Computed values

Be4Si3CN8 [C2] by r²SCAN+D3(BJ) -> low-frequency dielectric constant 8
Sn2PtFeNb2 [I-42d] by r2SCAN (remark: without LO-TO splitting) -> maximum zone-center phonon frequency (no LO-TO splitting) 273 cm^-1
mercuric oxide (HgO) [P3221], +3% (11-20) biaxial strain by BLYP+D3 -> lowest optical-branch frequency at the BZ center (negative for an imaginary mode) 44.12 cm^-1
Y2OS2 [Ibam] by r2SCAN -> crystal density 4.408 g cm⁻³, mean nearest-neighbour distance 2.442 Å, cell length a 6.572 Å, lattice parameter b 10.59 Å, cell length c 5.587 Å, average distance between Y and its 2 nearest neighbours 2.259 Å
Al2ZnAgBa [Imm2] by WC -> calculated energy gap 0.0 eV
SnMgPb2Te4 [R3m], +1% (11-20) biaxial strain by PBEsol -> average volume per atom 31 Å³ per atom
CoFeMoSi [F-43m] by BEEF-vdW (remark: without LO-TO splitting) -> maximum zone-center phonon frequency (no LO-TO splitting) 291 cm^-1
chalcopyrite magnesium silicon nitride [I-42d] by WC -> calculated energy gap 3.4 eV [experimental value: MgSiN2 (wurtzite-type superstructure, orthorhombic, Pna21): band gap 5.6 eV (powder, X-ray absorption and emission spectroscopy)]